Simulation summary

Compound, Symmetry, Case, Functional, Remark, Result, measured
MoSiGe, "P3212, No. 153", -, LDA, -, ΔE_f -0.35 eV/atom, -
Ti2As, "I4/mmm, No. 139", -, r²SCAN, -, average DOS within approximately ±0.2 eV of the Fermi level 0.642 states/eV per atom, -
SrCO3, Imm2, on the lattice of BaCO3, HSE06, -, computed E_g (direct) 5.853 eV, -
Zr4RhIn, "P4/mmm, No. 123", -, MACE-MPA-0 (machine-learned potential), -, second-order elastic constant C44 66.82 GPa; ν_H 0.346; longitudinal acoustic velocity (polycrystalline average) 4.876 km s⁻¹; polycrystalline transverse sound velocity 2.366 km s⁻¹; elastic Debye temperature θ_D 286.9 K, -
Ag2ZnSiTe4, "I-4, No. 82", at the lattice parameters of Ag2ZnTiTe4, PBEsol, -, lowest zone-centre optic mode frequency (negative when imaginary) 32.84 cm-1, -
Fe2CoNiPd4P4, "I-42m, No. 121", +6.75% [100]/[001] shear strain, r²SCAN, -, average DOS within approximately ±0.4 eV of the Fermi level 0.356 states/eV per atom; strain energy per atom 7.995 meV/atom; shear stress component 3.155 GPa, -
GeSi2, "Imma, No. 74", uniaxially strained by -0.5% along [010], revTPSS, -, "strain energy per atom 0.253 meV/atom; uniaxial stress (+ tensile, − compressive) -0.749 GPa", -
SiO2 (silica), "Ibam, No. 72", -, non-SCC DFTB (tight binding), -, atomic volume 12.9 Å³/atom, SiO2 (P3221): volume 12.55 Å³/atom (diffraction)
ZnWO4, P2/c, -1.2% uniaxial strain along [001], evGW0@r2SCAN, -, computed band gap 4.90 eV, -
BaSe3, P-421m, at 1.5 GPa, PBEsol, without LO-TO splitting, maximum zone-center phonon frequency (no LO-TO splitting) 242 cm-1, -
Ba2Nb2O7, "C2/m, No. 12", -, HSE06+BSE, -, ground-state direct-exciton binding energy 1.672 eV; spectral position of the lowest-energy bright exciton 4.379 eV; RI at 589 nm (incl. excitons) 1.895, -
CaMgAgY, "F-43m, No. 216", uniaxially strained by +1.2% along [110], PET-OMat-S (machine-learned potential), -, lowest zone-centre optic mode frequency (negative when imaginary) 65.05 cm-1, -